Q: What does DD-r2SCANH give for 2H-WS2 (P63/mmc)?
A: The theoretical energy gap is 1.7 eV.
Experiment gives it a band gap of 1.35 eV (2H).

Task: estimate the HISS result for tetragonal Mo5Ge3 (I4/mcm) ([100], [001] shear strain component = +0.75%).
Answer: theoretical energy gap 0.0 eV
In the lab, unstrained Mo5Ge3 (I4/mcm) shows a band gap of 0 eV (metallic, no gap).

Q: What does HSE06 hybrid DFT give for triclinic ordered Cu2HgSi0.5Ge0.5S2Se2 (P1) (external pressure of 8 GPa)?
A: The theoretical energy gap is 1.3 eV.

Q: What does optB88-vdW give for rhombohedral NaBrF6 (R-3m)?
A: The theoretical energy gap is 3.3 eV.

Q: What does ωB97X give for Sr2Ca2Bi2Se (I4/mmm) (at 1 GPa)?
A: The theoretical energy gap is 4.4 eV.

Task: estimate the HSEsol result for orthorhombic Cu2Gd (Imma) (under biaxial strain of +3% in the (001) plane).
Answer: theoretical energy gap 0.0 eV

Task: estimate the mBEEF result for tetragonal Al5Cu3Pt2 (P4/mmm).
Answer: theoretical energy gap 0.0 eV

Task: estimate the HSE06 hybrid DFT result for orthorhombic Ta3YO9 (Pnma).
Answer: theoretical energy gap 4.3 eV

Q: What does TASK give for trigonal ordered Ga0.625Al0.375Se0.625S0.375 (P3m1)?
A: The theoretical energy gap is 1.8 eV.

Task: estimate the GAM result for tetragonal GaHg3Sr (I4mm) (remark: doubtful: it relaxed to a cell whose proportions differ from the given one's by over 8%).
Answer: theoretical energy gap 0.0 eV

Task: estimate the HSE06 hybrid DFT result for hexagonal GaB2As3 (P63mc) (+1% (0001) biaxial strain, out-of-plane dimension fixed).
Answer: theoretical energy gap 0.7 eV

Task: estimate the DFT (PBEsol) result for orthorhombic LaGaAsBi (C2221) (external pressure of 2 GPa).
Answer: theoretical energy gap 0.0 eV

Task: estimate the BLYP result for tetragonal Ga2Nb6C (I4/mmm).
Answer: theoretical energy gap 0.0 eV

Task: estimate the DFT-LDA result for tetragonal Cu2SrO2 (I41/amd).
Answer: theoretical energy gap 1.8 eV
Experimentally, it has a band gap of 3.2 eV (p-type).

Q: What does M08-SO give for monoclinic Al3Ga2BAs6 (Cm) (under biaxial strain of -1.2% in the (010) plane)?
A: The theoretical energy gap is 3.2 eV.

Q: What does HSE06 hybrid DFT give for CuNbO3 (C2/m) (+1.5% uniaxial strain along [001])?
A: The theoretical energy gap is 2.3 eV.
In the lab, unstrained CuNbO3 (C2/m) shows a band gap of 2.0 eV.

Q: What does DFT (PBEsol) give for La3AuN3 (P4/mmm) (+1.5% uniaxial strain along [100])?
A: The theoretical energy gap is 0.0 eV.

Q: What does optB86b-vdW give for tetragonal RhZr2 (I4/mmm)?
A: The theoretical energy gap is 0.0 eV.
Measurements on RhZr2 (I4/mcm) find a band gap of 0 eV (a metal, no gap).

Q: What does GW (G₀W₀@r2SCAN) give for NiTeMoO6 (P21212) (remark: not the ground state)?
A: The theoretical energy gap is 3.9 eV.

Q: What does optB86b-vdW give for tetragonal NiMnCoFe3 (P4mm) (+1.6% (001) biaxial strain, out-of-plane dimension fixed)?
A: The theoretical energy gap is 0.0 eV.

Q: What does vdW-DF3-opt1 give for tetragonal ZnNaAgSiTe4 (I-4) (at the lattice parameters of AgCuZnSiTe4)?
A: The theoretical energy gap is 0.5 eV.

Q: What does DD-r2SCANH give for hexagonal AlAgO2 (P63/mmc) (under biaxial strain of +2.4% in the (11-20) plane)?
A: The theoretical energy gap is 2.9 eV.
In experiments on unstrained AlAgO2 (orthorhombic β, Pna21), the band gap is 2.95 eV.

Q: What does DD-PBE0 give for triclinic C14H14N4O4 (P-1) (under biaxial strain of +3% in the (100) plane)?
A: The theoretical energy gap is 5.0 eV.

Q: What does HSEsol give for Sb2AsS2 (C2/m) (+2.25% biaxial strain in the (001) plane, other dimensions held)?
A: The theoretical energy gap is 0.6 eV.